crystal	space group	method	remark	atomic volume [Å^3/atom]	experimental value
alpha-Zr	P63/mmc	PBEsol	-	22.5	volume = 23.28 Å³/atom (diffraction)
Hf₂ZrAl	Pmm2, orthorhombic	PBEsol	-	20.3	-
ZrTiO₄	I4₁/a, tetragonal	LDA	-	10.3	-
YScAl₃N₅	Imm2, orthorhombic	SevenNet-l3i5+D3(BJ) (machine-learned potential)	-	10.3	-
alpha-Ag₃VO₄	-	PW91	-	15.1	volume = 14.55 Å³/atom (153 K, diffraction)
PdPt₃Ge₂Si₂	Pm, monoclinic	PET-MAD-S 1.6 (machine-learned potential)	-	15.7	-
WGeSi	C2/m, monoclinic	PET-OMAD-S (machine-learned potential)	-	14.1	-
Rb₂AgInBrCl₅	I4mm, tetragonal	PET-MAD-S 1.6 (machine-learned potential)	-	29.0	-
HfSnO₄	Pmma, orthorhombic	AM05	-	20.3	-
TiMo₃C₃N	P3m1, trigonal	PBEsol	-	10.2	-
Mg₂Cu	Fddd, orthorhombic	EAM (force field)	doubtful: it relaxed to a cell whose proportions differ from the given one's by over 8%	19.6	volume = 18.22 Å³/atom (diffraction)
Ba₂OS	R3̄m, rhombohedral	PBEsol	-	25.9	-
vacancy-ordered double perovskite Cs2TeCl6	Fm-3m	PBE	-	35.2	volume = 31.65 Å³/atom (diffraction)
W₂Mo	P3̄m1, trigonal	r2SCAN	-	15.8	-
Te	Pm3̄m, cubic	PBE+D3(BJ)	-	31.8	Te (P3221): volume = 33.77 Å³/atom (diffraction)
RbAgB2F8	Amm2	PET-MAD-S 1.6+D3(BJ) (machine-learned potential)	-	15.3	-